HSEsol predicts that AsIn<sub>3</sub>NSb (space group Cm, monoclinic) (Cm-ordered, unlike-pair fraction 67%) (remark: doubtful: it includes the strain energy of another functional's geometry) has an energy difference ΔE with respect to the Cm arrangement having 33% dissimilar-atom pairs of -76.60 meV atom⁻¹.
r2SCAN meta-GGA predicts that La2FeRu2Ni (space group C2/m) has a cell volume per atom of 18.1 Å3/atom.
Experiment gives C22H14N2 (P21/c) at ambient pressure a volume of 9.59 Å³/atom (293 K, diffraction). r²SCAN+D3(BJ) gives C<sub>22</sub>H<sub>14</sub>N<sub>2</sub> (space group P2<sub>1</sub>/c, monoclinic) (at p = 3 GPa) a cell volume per atom of 8.0 Å3/atom.
SevenNet-l3i5 (machine-learned potential) predicts that CuNi<sub>3</sub>Rh<sub>6</sub>Ru<sub>6</sub> (space group Fmm2, orthorhombic) has a frequency of the lowest Γ-point optical mode (negative values denote imaginary frequencies) of 82.07 cm-1.
r2SCAN meta-GGA gives FeHf<sub>3</sub>Sb<sub>2</sub>Zr<sub>3</sub> (space group P-62m, hexagonal) a cell volume per atom of 20.9 Å3/atom.
r2SCAN meta-GGA gives Nb5CrMn4 (space group P4/mmm) an electronic density of states near the Fermi level (within about 0.2 eV) of 0.422 states/eV per atom, a spin polarization near the Fermi level of -32.06 % and a maximum atom-resolved spin moment of 0.867 μB.
PBEsol+U predicts that LaMn2SiN (space group Cmcm) has a maximum atom-resolved spin moment of 3.996 μB.
optB86b-vdW gives C4H4Cl2HgN2O (space group P21/c) (at 1.5 GPa) a computed energy band gap of 2.78 eV.